Calculated properties

Al3GaTe3Se (Immm)
functional: DFT-PBEsol
atomic volume: 23 Å³ per atom

Al (aluminum) (I4/mmm, #139)
functional: DFT-PBE
atomic volume: 16 Å³ per atom
expt.: Al (Fm-3m): volume = 16.41 Å³/atom (diffraction)

Cr₃Ga₂Nb₃ (R32, #155)
functional: DFT-PBEsol
atomic volume: 14 Å³ per atom

ordered In₀.₅Ga₀.₅AlO₃ (Cm, #8)
functional: DFT-PBE
atomic volume: 11 Å³ per atom

cubic BTO
functional: PBE+U
atomic volume: 13 Å³ per atom
expt.: volume = 12.86 Å³/atom (diffraction)

LaTaO₄ (lanthanum tantalate) (Cmc2₁, #36)
functional: MACE-MPA-0+D3(BJ) (machine-learned potential)
atomic volume: 14 Å³ per atom
expt.: volume = 13.70 Å³/atom (diffraction)

NbO₅Ta (P2₁/m, #11)
functional: DFT-PBE
atomic volume: 14 Å³ per atom

TiCoNiAl (P4mm)
functional: MACE-MPA-0 (machine-learned potential)
atomic volume: 13 Å³ per atom

dreyerite (BVO)
functional: DFT-PBEsol
atomic volume: 14 Å³ per atom
expt.: volume = 14.63 Å³/atom (diffraction)

BiSbSe₂Te (R3m, #160)
functional: PBE+D3(BJ)
atomic volume: 29 Å³ per atom

Cd₈Hg₃S₂Se₁₀Zn (P1, #1)
functional: DFT-r2SCAN
atomic volume: 28 Å³ per atom

GaVC2 (P63mc)
functional: DFT-PBE
atomic volume: 13 Å³ per atom